Computed values

According to G0W0@r2SCAN, Ba3 O7 Sr4 (C2/m) has a computed difference between the direct and fundamental G0W0 band gaps without excitonic effects of 0.01 eV.
At the r²SCAN level, an Ag3 Ni4 O12 Sc1(110) slab (Im3̄) shows a surface energy per unit area of 1.15 J/m2.
At the r²SCAN level, KTlSe3 (Cmc21) shows a net magnetic moment μ of 0.00 Bohr magnetons per atom.
At the HSE level, paramontroseite vanadium dioxide (Pnma) shows a computed smallest direct gap of 2.63 eV, a calculated density of 4.30 g cm⁻³ and an E_compound − E_competing phases of 48 meV atom⁻¹. In the lab, VO2 (Pnma) shows a density of 4 g/cm³ (paramontroseite, orthorhombic).
According to G0W0 with spin-orbit coupling, As2 S1 Se2 (C2/m) has a computed electronic band gap of 1.17 eV. In experiments on As2 S1 Se2 (amorphous), the optical gap is 1.94 eV.
According to r²SCAN, Sr2Fe2Si2C (C2/m) has a calculated density of 4.48 g cm⁻³, an E_compound − E_competing phases of 106 meV atom⁻¹, a cohesive energy per atom of 4.49 eV per atom and a density of states at the Fermi level of 0.52 per eV per atom.
At the r2SCAN+U level, Ca3CoNb2O9 (P21/c) shows a highest magnetic moment on any atom of 2.62 μ_B, a J_s of 0.00 T and an energy gain of the FM state over the most stable alternative spin configuration of -1 meV per magnetic atom.
According to the RPA on formation and cohesion (on r2SCAN's orbitals), Li1 O3 Sc2 (C2/m) has a formation energy E_f at the RPA level of -3.15 eV per atom and an atomisation energy per atom within the random phase approximation (RPA) of 5.93 eV per atom.
According to r2SCAN+rVV10, stibioclaudetite (SbAsO₃) (P2₁/c) has an atomic volume of 15.9 Å³/atom. In experiments on SbAsO3 (P21/c), the volume is 16.33 Å³/atom (diffraction).
According to r²SCAN, Cr2 Ga1 (I4/mmm) has a highest magnetic moment on any atom of 2.63 μ_B, a J_s of 0.00 T, a magnitude of the spin polarization at the Fermi level of 0.00 % and an energy gain of the FM state over the most stable alternative spin configuration of -309 meV per magnetic atom.
According to r²SCAN, the (201) surface of Cr2Rh5 (C2/c) has a work function Φ of 4.86 eV.
According to r²SCAN, Ca2 Ge3 Zn1 (Fddd) has a calculated density of 4.56 g cm⁻³, an E_compound − E_competing phases of 53 meV atom⁻¹, a cohesive energy per atom of 3.42 eV per atom and a density of states at the Fermi level of 0.28 per eV per atom.